{"formula": "WHfSe3Te", "sg": "P3m1", "case": "on the lattice of WTiSe3Te", "xc": "r²SCAN+rVV10", "remark": "without LO-TO splitting", "top zone-centre optical mode [cm-1]": 297}
{"formula": "C2Cl4S2", "sg": "P21/c", "case": "at p = 1.5 GPa", "xc": "HSE06+D3(BJ)", "calculated minimum vertical band gap [eV]": 4.208}
{"formula": "Fr2Cs2CuBr3", "sg": "Cmmm", "xc": "PET-MAD-S 1.6+D3(BJ) (machine-learned potential)", "transverse wave speed cT in a polycrystalline solid [km s⁻¹]": 1.124, "elastic Debye temperature θD [K]": 103.2}
{"formula": "LaNaOSe", "sg": "P4/nmm", "xc": "r²SCAN+D3(BJ)", "ε(0)": 16.6}
{"formula": "BaCa2Br6", "sg": "P-31m", "case": "+1.2% uniaxial strain along [0001]", "xc": "r²SCAN", "remark": "without LO-TO splitting", "top zone-centre optical mode [cm-1]": 211}
{"formula": "AlB2Ga2N5", "sg": "Cm", "xc": "GGA-PBEsol", "frequency of the lowest Γ-point optical mode (negative values denote imaginary frequencies) [cm-1]": 159.6, "⟨ε∞⟩": 5.345, "long-wavelength refractive index n∞ averaged over polarisation directions": 2.312}
{"formula": "Ni3Sr2", "sg": "P-3m1", "xc": "PET-OMat-S (machine-learned potential)", "bulk modulus [GPa]": 45}
{"formula": "BInLi2S4", "sg": "I-4", "xc": "HSE", "calculated minimum vertical band gap [eV]": 4.126}
{"formula": "CuLa2LiO2Se2", "sg": "P-4m2", "xc": "MACE-MPA-0 (machine-learned potential)", "remark": "without LO-TO splitting", "top zone-centre optical mode [cm-1]": 450}
{"formula": "Ti4WCu3", "sg": "P4/mmm", "xc": "r²SCAN", "DOS near EF (about ±0.2 eV) [states/eV per atom]": 0.769, "spin polarization near the Fermi level [%]": 2.08, "G_VRH [GPa]": 54.44, "E_VRH [GPa]": 145.4, "elastic constant C11 [GPa]": 207.8, "elastic constant C12 [GPa]": 130.0}
{"formula": "LuS2", "sg": "C2/m", "xc": "r²SCAN", "volume [Å³ per atom]": 21.6}
{"formula": "Al3Cu2W3", "sg": "P3m1", "xc": "EAM (force field)", "elastic constant C11 [GPa]": 149.4, "elastic constant C12 [GPa]": 105.3, "elastic constant C13 [GPa]": 52.14, "elastic constant C33 [GPa]": 162.0, "elastic constant C44 [GPa]": -19.13}
{"formula": "SbCoF6", "sg": "R-3", "xc": "GGA-PBEsol", "volume [Å³ per atom]": 15.4}
{"formula": "AlBGa4N6", "sg": "R3", "case": "uniaxial strain ∥ [0001]: -2%", "xc": "r²SCAN", "mean lateral strain ε_lat [%]": 0.412}
{"formula": "GeSi3Sn2", "sg": "P3m1", "case": "-1.5% (0001) biaxial strain", "xc": "HSE", "out-of-plane strain normal to (0001) [%]": 0.630}
{"formula": "CaO6TeZr", "sg": "P312", "xc": "PET-MAD-S 1.6 (machine-learned potential)", "volume [Å³ per atom]": 13.7}
{"formula": "FeIn", "sg": "Pm-3m", "xc": "mTASK", "DOS near EF (about ±0.2 eV) [states/eV per atom]": 0.923, "Fermi-surface average of vF [10⁵ m/s]": 3.819, "spin polarization near the Fermi level [%]": -79.59, "maximum local spin moment [μ_B]": 2.871}
{"formula": "HfNbSi4W2", "sg": "Pmm2", "xc": "r²SCAN", "volume [Å³ per atom]": 15.6}
{"formula": "ordered Hg0.5Zn0.5Te", "sg": "P-4m2", "case": "-3% (001) biaxial strain", "xc": "GW (G0W0@r²SCAN)", "calculated energy gap [eV]": 0.79}
{"formula": "CdPb2S2Se", "sg": "C2/c", "xc": "GGA-PBEsol", "remark": "doubtful: it relaxed to a cell whose proportions differ from the given one's by over 8%", "polycrystalline P-wave velocity [km s⁻¹]": 3.581, "transverse wave speed cT in a polycrystalline solid [km s⁻¹]": 1.872, "elastic Debye temperature θD [K]": 214.3}
{"formula": "Ru4TiV3", "sg": "P4/mmm", "xc": "OFR2", "remark": "doubtful: it includes the strain energy of another functional's geometry", "ΔEf [eV per atom]": -0.37}
{"formula": "Ba2O6PbPt2Sr", "sg": "Cm", "case": "+1.6% (010) biaxial strain", "xc": "HSE", "volume [Å³ per atom]": 17.0}
{"formula": "Cd2Zn3S2Se3", "sg": "Imm2", "case": "-2.25% uniaxial strain along [010]", "xc": "Stillinger-Weber (force field)", "E_strained − E_unstrained [meV per atom]": 3.315, "σ (uniaxial, tension positive) [GPa]": -1.962}
{"formula": "Na2HgTe2", "sg": "P21/m", "case": "on the lattice of In2HgTe2", "xc": "PET-OMat-S (machine-learned potential)", "remark": "without LO-TO splitting", "top zone-centre optical mode [cm-1]": 171}
{"formula": "Ga4N2AsSb", "sg": "P3m1", "xc": "r²SCAN", "volume [Å³ per atom]": 17.6}
{"formula": "Cu2RuW", "sg": "Amm2", "xc": "r²SCAN", "λ": 0.530, "electron mean free path at room temperature [nm]": 3.170}
{"formula": "InMg2N4P", "sg": "Pmn21", "xc": "r²SCAN", "volume [Å³ per atom]": 11.9}
{"formula": "CoCu7", "sg": "Fm-3m", "xc": "r²SCAN", "remark": "not the ground state", "DOS near EF (about ±0.2 eV) [states/eV per atom]": 0.334, "spin polarization near the Fermi level [%]": -10.91, "maximum local spin moment [μ_B]": 1.879}
{"formula": "BrI2K3", "sg": "P-3m1", "xc": "N12", "ΔEf [eV per atom]": -1.50}
{"formula": "Ru2Ti", "sg": "Fd-3m", "xc": "GGA-PBEsol", "DOS near EF (about ±0.2 eV) [states/eV per atom]": 1.212, "G_VRH [GPa]": 72.99, "E_VRH [GPa]": 199.4, "elastic constant C11 [GPa]": 315.1, "elastic constant C12 [GPa]": 213.8, "elastic constant C44 [GPa]": 93.22}
{"formula": "F2HK", "sg": "R-3m", "xc": "HSE", "volume [Å³ per atom]": 17.4, "lab value": "F2HK (I4/mcm): volume = 13.68 Å³/atom (diffraction)"}
{"formula": "In2Se", "sg": "P-3m1", "xc": "r²SCAN+D3(BJ)", "DOS near EF (about ±0.2 eV) [states/eV per atom]": 0.290, "Fermi-surface average of vF [10⁵ m/s]": 8.519}